Computed values

Q: What does MACE-MPA-0 (machine-learned potential) give for CuSrSb (space group P63/mmc, no. 194)?
A: The volume is 26 Å³ per atom.

Q: What does PBEsol+D3(BJ)+SOC give for a nanosheet of SnSTe (space group P3m1, no. 156) (2 ML)?
A: The E_vac − EF is 5.6 eV.

Task: estimate the SevenNet-l3i5 (machine-learned potential) result for VTl2CS (space group P-6m2, no. 187).
Answer: compression modulus 79 GPa

Task: estimate the PET-OMat-S (machine-learned potential) result for Pt3NiCo4B4 (space group Amm2, no. 38).
Answer: formation energy from the elements -0.1 eV atom⁻¹

Q: What does WC give for AgKO2 (space group P21/c, no. 14) (remark: doubtful: it includes the strain energy of another functional's geometry)?
A: The formation energy from the elements is -0.6 eV atom⁻¹.

Task: estimate the GGA-PBEsol result for a slab cut parallel to the (101) plane of Zn2BaAs2 (approximately 8 Å thick, indexed in the unit cell of the ordered structure).
Answer: CBM depth below vacuum 3.9 eV

Q: What does GGA-PBEsol give for a sheet of Pb2SeSO6 (remark: doubtful: the cell and its end members may not have kept one structure)?
A: The alloy formation energy referenced to the corresponding PbSeO3 and PbSO3 sheets is 1.757 meV per atom.

Q: What does r²SCAN give for a (001) slab of rock salt tin monoselenide (space group Fm-3m, no. 225) (12.0 Å thick layer)?
A: The VBM depth below vacuum is 4.3 eV.
When SnSe (orthorhombic (GeS-type, Pnma)) is measured, the ionisation energy is 4.92 eV ((100) face, XPS secondary cut-off).

Task: estimate the PBE0@PBE result for a (11-20) slab of GaAl2P2As (space group P3m1, no. 156) (7.9 Å thick layer).
Answer: calculated electronic band gap 2.6 eV

Q: What does MACE-MPA-0 (machine-learned potential) give for Zn4Cd2S3Se3 (space group Cm, no. 8)?
A: The volume is 24 Å³ per atom.

Task: estimate the HSE06@PBE result for GaAlIn2P3As (space group Cm, no. 8).
Answer: calculated electronic band gap 1.5 eV

Q: What does r2SCAN+D3(BJ) give for tantalum at the hafnium position (Ta(Hf)) in ZrHfS3Te (space group P3m1, no. 156) (sublattice concentration 1/4)?
A: The a is 3.674 angstrom, the cell length c is 12.29 angstrom, the doped-site bond distance d_avg, averaged over the 6 nearest neighbours is 2.503 angstrom and the volume change per atom is -1.942 %.

Task: estimate the GGA-PBEsol result for a (010) slab of orthorhombic iron tetraboride (7.9 Å thick layer) (remark: doubtful).
Answer: E_vac − EF 5.8 eV

Q: What does HSE give for In2SeS (space group P-6m2)?
A: The calculated maximum bandgap in the neighbourhood of the Fermi energy is 1.349 eV and the calculated E_LUMO − E_HOMO is 1.349 eV.

Task: estimate the GGA-PBEsol result for a neutral cobalt antisite on the aluminum site (Co(Al)) (14-fold site) in Al4Co3Ru (space group P4/mmm, no. 123) (32-site supercell) (remark: doubtful).
Answer: net spin magnetic moment per cell 2.334 μB and maximum atom-resolved spin moment 1.321 μB

Task: estimate the r²SCAN result for pyrite-type magnesium fluoride.
Answer: volume 10 Å³ per atom
Experimentally, MgF2 (P42/mnm) has a volume of 10.88 Å³/atom (diffraction).

Task: estimate the r²SCAN result for a slab cut parallel to the (0001) plane of silicon nitride (Si3N4) (thickness ≈ 7 Å).
Answer: CBM depth below vacuum 3.6 eV

Q: What does DFT-LDA give for a (001) slab of alpha-molybdenum disilicide (11.7 Å thick layer)?
A: The E_vac − EF is 4.6 eV.
When MoSi2 (I4/mmm) is measured, the work function is 4.73 eV.

Q: What does PBE+D3(BJ) give for a (110) slab of Ag2Sr (space group Imma, no. 74) (10.3 Å thick layer)?
A: The calculated electronic band gap is 0.0 eV.

Task: estimate the rVV10 result for a nanosheet of niobium diselenide (NbSe2) (space group P63/mmc, no. 194) (2 ML).
Answer: calculated electronic band gap 0.0 eV
In experiments on bulk NbSe2 (P63/mmc), the band gap is 0 eV (a metal, no gap).

Q: What does PET-MAD-S 1.6+D3(BJ) (machine-learned potential) give for NbAgLi2S4 (space group P-42m, no. 111)?
A: The formation energy from the elements is -1.1 eV atom⁻¹.

Q: What does GGA-PBE give for a neutral N-on-C antisite in Zr3CN2 (space group P-3m1) (24-atom cell)?
A: The electronic density of states near the Fermi level (within about 0.4 eV) is 0.299 states/eV per atom.

Q: What does r²SCAN give for a (11-20) slab of CrLiSSe (space group R3m, no. 160) (5.4 Å thick layer)?
A: The net spin moment is 0.8 μB per atom.

Task: estimate the WC result for a sheet of HfPt3S3Te3Se2 (remark: doubtful).
Answer: E_vac − EF 4.7 eV